Computed values

With GGA-PBE, we obtain for Li2MnF6 in P-3m1 a largest local magnetic moment (spin contribution) of 2.712 Bohr magnetons.
Calculations on HfZrO4 in P-4m2 with GGA-PBE yield a lattice parameter along the a axis of 3.605 angstrom, a c-axis length of 5.255 angstrom, a crystal density of 8.113 g/cm³, a mean NN distance of 2.072 angstrom, a shortest Zr–neighbor distance in the first coordination shell of 2.077 angstrom and a maximum first-shell Zr–neighbour separation r_max of 2.077 angstrom.
Calculations on Ag3 Sb1 in #187 ((0001) biaxial strain, ε = -1%) with GGA-PBEsol (remark: doubtful) yield a DOS within ~0.2 eV of EF of 0.327 states/eV per atom and an average Fermi velocity of 10.12 10⁵ m/s.
With B3PW91, we obtain for Bi1 S3 Sb1 in #160 (using the BiSbSe₃ cell parameters) a calculated energy band gap of 1.37 eV.
Calculations on beta-niobyl phosphate in #62 (+2% uniaxial deformation along [100], cell otherwise fixed) with GGA-PBEsol yield a calculated smallest direct gap of 2.315 eV.
Calculations on Fe4 Sc1 Ta1 in #187 (ferromagnetic order) with GGA-PBE (remark: doubtful: it includes the strain energy of another functional's geometry) yield an E_f of -0.20 eV per atom.
Calculations on TiYAl2O6 in I-42m with GGA-PBEsol yield an E_f of -3.07 eV per atom.
Experiment gives unstrained CsCdCl3 (P63/mmc) an optical gap of 4.75 eV (optical absorption). With GGA-PBEsol, we obtain for cubic cesium cadmium trichloride ((001) biaxial strain, ε = +1%) a calculated smallest direct gap of 2.189 eV.
With GW (G0W0 from PBE), we obtain for ordered Cs₀.₅Rb₀.₅F in #123 a calculated smallest direct gap of 8.464 eV.
Calculations on dicopper tin trisulfide in #8 (atomic ordering with Cm symmetry) with PET-OMAD-S (machine-learned potential) yield a bulk elastic modulus of 71 GPa.
With GFN1-xTB (tight binding), we obtain for ordered W₀.₈₇₅Mo₀.₁₂₅ in #115 (ε_[001] = +0.8%, uniaxial) a cell volume per atom of 17.9 A^3/atom.
With GGA-PBE, we obtain for C2 Nb1 V1 in #187 ((0001) biaxial strain, ε = -3%) a perpendicular strain ε⊥ along the (0001) normal of 1.241 %.
Calculations on In8SeSTe6 in Cmm2 (+3% uniaxial strain along [010]) with GGA-PBE yield an elastic strain energy of 2.231 meV atom⁻¹ and a σ (uniaxial, tension positive) of 0.725 GPa.
With rigid-ion Morse (force field), we obtain for B4 zinc monoxide ((11-20) biaxial strain, ε = -3%) an elastic strain energy of 8.462 meV atom⁻¹ and a direction-averaged in-plane stress σip (positive for tension) of -3.417 GPa.
With GGA-PBEsol, we obtain for Ge1 Ni1 Pd3 Si3 in #6 a cell volume per atom of 14.2 A^3/atom.
With GGA-PBEsol, we obtain for Al6 As5 Ga1 Sb2 in #160 a cell volume per atom of 24.6 A^3/atom.